Simulation summary

* Bi2Cd4O in No. 139: r2SCAN meta-GGA crystal density 8.743 g/cm^3, mean nearest-neighbor separation 2.512 angstrom, lattice constant a 4.786 angstrom, unit-cell edge length c 14.65 angstrom, mean first-shell distance at the Cd site 2.371 angstrom
* C4H5ClN2O4 in No. 14, external pressure of 1.5 GPa: HSE06+D3 theoretical band gap Eg 4.78 eV
* Y2ScInN4 in Cmmm: DFT (PBEsol) B0 177 GPa
* Sr3MnFeO7 in Cmmm: DFT (PBEsol) density of states within about 0.4 eV of the Fermi energy 0.282 states/eV per atom, near-EF spin polarization 10.02 %, arithmetic mean of the Voigt and Reuss shear moduli 81.55 GPa, Hill-averaged Young's modulus 205.7 GPa, maximum local spin moment 2.741 Bohr magnetons, energy relative to the I4mm ordering 5.769 meV/atom
* RuHf3 in No. 223: PET-MAD-S 1.6 (machine-learned potential) average volume per atom 19.2 Å^3/atom
* potassium cyanide in No. 160, external pressure of 10 GPa: DFT (PBEsol) average volume per atom 14.3 Å^3/atom
* Bi2Ni2LaMg in No. 164: SCAN average volume per atom 21.3 Å^3/atom
* Sn4AgCo15 in No. 123: r2SCAN meta-GGA (remark: doubtful) formation energy from the elements 0.21 eV per atom
* PdTiGe in No. 187: OFR2 (remark: doubtful) ⟨vF⟩ 3.112 10⁵ m/s
* iron(II) selenate in No. 63: r2SCAN+rVV10 (remark: not the ground state) density of states within about 0.4 eV of the Fermi energy 0.162 states/eV per atom, near-EF spin polarization 72.69 %, maximum local spin moment 3.665 Bohr magnetons
* Ru5Mn in No. 38: BEEF-vdW density of states within about 0.2 eV of the Fermi energy 0.933 states/eV per atom
* indium monosulfide in No. 58, +3.38% [010]/[100] shear strain: r2SCANh theoretical minimum vertical band gap 2.648 eV, median optical transition energy E_med 5.290 eV; vs measured: unstrained InS (Pnnm): smallest direct gap 2.45 eV (single crystal, 290 K, electroreflectance)